DFT results

## davemaoite (calcium metasilicate) (#221)
HSE06 results
heat of formation: -2.91 eV per atom
expt.: CaSiO3 (P-1): formation enthalpy = -1635 kJ/mol (298 K, Kubaschewski's thermochemical tables)

## Cu4Mo5O17 (P-1)
r2SCAN+U results
heat of formation: -1.60 eV per atom